Calculated properties

At the r²SCAN+U level, Sr3InCrO6 in R-3c (at 300 K) shows a lattice thermal conductivity along the a axis within a single 100 nm grain of 3.2 W/m-K, a κ$_{L}$ ∥ b (within one 100 nm grain) of 3.2 W/m-K and a lattice thermal conductivity along the c axis within a single 100 nm grain of 5.5 W/m-K.
At the r²SCAN + SOC level, holes in Mg2SeS in I-42d shows a Seebeck coefficient S at T = 300 K and doping concentration 1e+18 cm⁻³ of 642 μV K⁻¹, a Seebeck coefficient S at T = 300 K and doping concentration 1e+19 cm⁻³ of 446 μV K⁻¹, a Seebeck coefficient S at T = 300 K and doping concentration 1e+20 cm⁻³ of 263 μV K⁻¹ and a Seebeck coefficient S at T = 300 K and doping concentration 1e+21 cm⁻³ of 114 μV K⁻¹.
According to r²SCAN+U, NiPtIrO$_{6}$ (nickel platinum iridium oxide) in P$\bar{3}$1c (evaluated at temperature T = 600 K) has a phonon frequency below which 50% of the heat is carried of 80 cm-1 and a phonon frequency below which 90% of the heat is carried of 165 cm-1.
According to DFT-r2SCAN, CeSiO4 in I41/amd has a mean atomic volume of 12.7 Å³ per atom. Experimentally, CeSiO4 (I41/amd) has a volume of 12.49 Å³/atom (diffraction).
According to r²SCAN + SOC, ZrNiSn half-Heusler (remark: The undoped crystal's own electrons and holes change the coefficient by 10 μV/K or more up to 10¹⁸ per cm³ at 600 K and up to 10²⁰ at 900 K, and the second set's often at heavier doping and lower temperature too. Those values, of which some even have their sign reversed, hang on the gap, and on giving electrons and holes the same relaxation time. HSE06 gives these bands a gap of 0.58 eV) has an intrinsic thermopower at 300 K with a scattering rate proportional to the density of states of -603 μV K⁻¹, an intrinsic thermopower at 600 K with a scattering rate proportional to the density of states of -324 μV K⁻¹ and an intrinsic thermopower at 900 K with a scattering rate proportional to the density of states of -245 μV K⁻¹.
At the DFT-r2SCAN level, cubic RuTe$_{2}$ (evaluated at temperature T = 600 K) shows a median free path of the heat carriers of 28 nm, a median phonon group velocity (heat-carrying modes) of 2.5 km/s and a median relaxation time τ of the heat carriers of 11 ps.
According to r²SCAN + SOC, holes in CaBPO5 in P3121 has a Seebeck coefficient S at T = 600 K and doping concentration 1e+18 cm⁻³ of 726 μV K⁻¹, a Seebeck coefficient S at T = 600 K and doping concentration 1e+19 cm⁻³ of 528 μV K⁻¹, a Seebeck coefficient S at T = 600 K and doping concentration 1e+20 cm⁻³ of 329 μV K⁻¹ and a Seebeck coefficient S at T = 600 K and doping concentration 1e+21 cm⁻³ of 128 μV K⁻¹.
At the r²SCAN + SOC level, holes in ZnGa$_{2}$SeS$_{3}$ in P1 shows a Seebeck coefficient S at T = 300 K and doping concentration 1e+18 cm⁻³ of 532 μV K⁻¹, a Seebeck coefficient S at T = 300 K and doping concentration 1e+19 cm⁻³ of 339 μV K⁻¹, a Seebeck coefficient S at T = 300 K and doping concentration 1e+20 cm⁻³ of 174 μV K⁻¹ and a Seebeck coefficient S at T = 300 K and doping concentration 1e+21 cm⁻³ of 82 μV K⁻¹.